Computed values

Q: What does r2SCAN give for BaBC7 (Amm2)?
A: The V/N is 13.1 Å^3/atom.

Task: estimate the r2SCAN result for InGaPb2 (P2/c).
Answer: V/N 27.2 Å^3/atom

Experimentally, NaBeB3O6 (Pna21) has a volume of 10.85 Å³/atom (293 K, diffraction).
Task: estimate the r2SCAN result for NaBeB3O6 (Pna21, orthorhombic).
Answer: V/N 10.8 Å^3/atom

Q: What does r2SCAN+rVV10 give for AgMg2ScS4 (I4/mmm)?
A: The V/N is 18.4 Å^3/atom.

Q: What does r2SCAN give for Cu3WSbTe3 (R3m)?
A: The V/N is 25.5 Å^3/atom.

Q: What does r2SCAN+rVV10 give for rucklidgeite (PbBi2Te4)?
A: The V/N is 34.6 Å^3/atom.

Q: What does PBEsol give for NbSiB (Cmcm, orthorhombic)?
A: The V/N is 11.6 Å^3/atom.

Task: estimate the r2SCAN result for Y2Ir3Cu (P4332, cubic).
Answer: V/N 17.4 Å^3/atom

Task: estimate the r2SCAN+rVV10 result for Pb(IO3)2 (P21, monoclinic).
Answer: V/N 15.5 Å^3/atom

Task: estimate the r2SCAN+rVV10 result for SmHgW2O8 (P-1, triclinic).
Answer: V/N 14.4 Å^3/atom

In the lab, TaVO5 (Pnma) shows a volume of 16.19 Å³/atom (diffraction).
Q: What does r2SCAN+U+rVV10 give for TaVO5 (Pnma)?
A: The V/N is 16.4 Å^3/atom.

Task: estimate the r2SCAN result for ScVN2 (P63/mmc, hexagonal).
Answer: V/N 9.7 Å^3/atom

Task: estimate the r2SCAN+U result for Cu3ScGa2O6 (C2/m).
Answer: V/N 11.5 Å^3/atom

Task: estimate the r2SCAN+rVV10 result for Dy4ScS7 (C2/m, monoclinic).
Answer: V/N 21.7 Å^3/atom

Q: What does r2SCAN+rVV10 give for NF3·HF (Cm, monoclinic) (NM calculation)?
A: The V/N is 12.2 Å^3/atom.

Q: What does r2SCAN give for B9C2N9 (R3m, rhombohedral)?
A: The V/N is 5.9 Å^3/atom.

Task: estimate the r2SCAN+rVV10 result for K2CdSiSe4 (Pca21, orthorhombic).
Answer: V/N 28.7 Å^3/atom

Q: What does r2SCAN give for double perovskite Ba2InNbO6?
A: The V/N is 14.3 Å^3/atom.

Q: What does r2SCAN give for Na2ZnF4 (Pbam)?
A: The V/N is 11.9 Å^3/atom.

In the lab, ZrPdSn (F-43m) shows a volume of 21.05 Å³/atom (diffraction).
Task: estimate the r2SCAN result for ZrPdSn (F-43m).
Answer: V/N 21.4 Å^3/atom

In experiments on CuTe (Pmmn), the volume is 21.37 Å³/atom (diffraction).
Q: What does r2SCAN+D4 give for vulcanite CuTe (Pmmn, orthorhombic)?
A: The V/N is 22.8 Å^3/atom.

Task: estimate the r2SCAN result for BeIn2S4 (Fd-3m, cubic).
Answer: V/N 19.9 Å^3/atom

Task: estimate the HSE06 result for K2AgAlAs2 (Ibam).
Answer: V/N 25.5 Å^3/atom

In experiments on MnSeO3 (Pnma), the volume is 12.33 Å³/atom (diffraction).
Q: What does r2SCAN+U give for MnSeO3 (Pnma, orthorhombic)?
A: The V/N is 12.4 Å^3/atom.